{"compound": "Mg13Ir3(21-31) surface", "space_group": "R-3c", "method": "r²SCAN", "γ_surf [J/m^2]": 1.01}
{"compound": "anti-Ruddlesden-Popper Sr4Sb2O", "space_group": "I4/mmm", "method": "r2SCAN+rVV10", "atomic volume [Å3/atom]": 30.2}
{"compound": "Mg3Al14O24", "space_group": "Cm", "method": "HSE", "calculated direct gap Eg^dir [eV]": 6.59}
{"compound": "LiMg3Zn", "space_group": "Cmcm", "system": "(131) surface", "method": "r²SCAN", "vacuum work function [eV]": 3.66}
{"compound": "Hf3ZrN2", "space_group": "C2/m", "method": "r²SCAN", "B0 [GPa]": 179}
{"compound": "Ti2Mn4Al3(10-13) surface", "space_group": "P-3m1", "method": "r²SCAN", "γ_surf [J/m^2]": 1.74}
{"compound": "CuGa3As2Se2", "space_group": "P-4m2", "method": "HSE", "calculated direct gap Eg^dir [eV]": 0.94, "calculated band gap with SOC [eV]": 0.86, "ρ [g/cm3]": 5.34, "signed distance to the hull of all other phases (positive above) [meV/atom]": 10}
{"compound": "Cu2ZnIn2S5(100) surface", "space_group": "Cm", "method": "r2SCAN+rVV10", "remark": "may be polar", "γ_surf [J/m^2]": 0.84}
{"compound": "Li4MgHg3", "space_group": "Immm", "method": "r²SCAN", "calculated energy band gap [eV]": 0.00}
{"compound": "HfPt8", "space_group": "I4/mmm", "method": "r2SCAN+rVV10", "B0 [GPa]": 271}
{"compound": "monoclinic Ga2O3", "method": "an independent-particle absorption spectrum (r2SCAN, shifted to HSE06's gap)", "calculated absorption onset offset E_onset − Eg [eV]": 0.10, "Δn(589 nm)": 0.022, "589 nm refractive index": 1.89, "measured": "refractive index 1.95 (β, at 589 nm)"}
{"compound": "Ca2CoTaO6", "space_group": "P2_1/c", "system": "temperature: 300", "method": "r2SCAN+U", "r²SCAN+U Boltzmann transport lattice thermal conductivity κ_lat along [001] at 300 K [W/mK]": 7.40}
{"compound": "alpha-V2O5", "space_group": "Pmmn", "method": "r2SCAN+rVV10", "atomic volume [Å3/atom]": 12.3, "measured": "volume 12.80 Å³/atom (292 K, diffraction)"}
{"compound": "Li5Mg2Ag5(311) surface", "space_group": "C2/m", "method": "r²SCAN", "vacuum work function [eV]": 3.75}
{"compound": "alpha-CaGe2(10-11) surface", "method": "r²SCAN", "γ_surf [J/m^2]": 0.85}
{"compound": "YC", "space_group": "Fm-3m", "method": "r2SCAN, quasi-harmonic to first order", "r²SCAN orientation-averaged coefficient of linear thermal expansion at 300 K [ppm/°C]": 7.9, "linear thermal expansivity α averaged from 300 K to 1000 K using the r2SCAN meta-GGA [ppm/°C]": 8.76, "mode-averaged Grüneisen parameter at 300 K calculated with the r²SCAN functional": 1.32, "constant-volume thermal pressure coefficient at 300 K from the r2SCAN functional [MPa/K]": 2.99}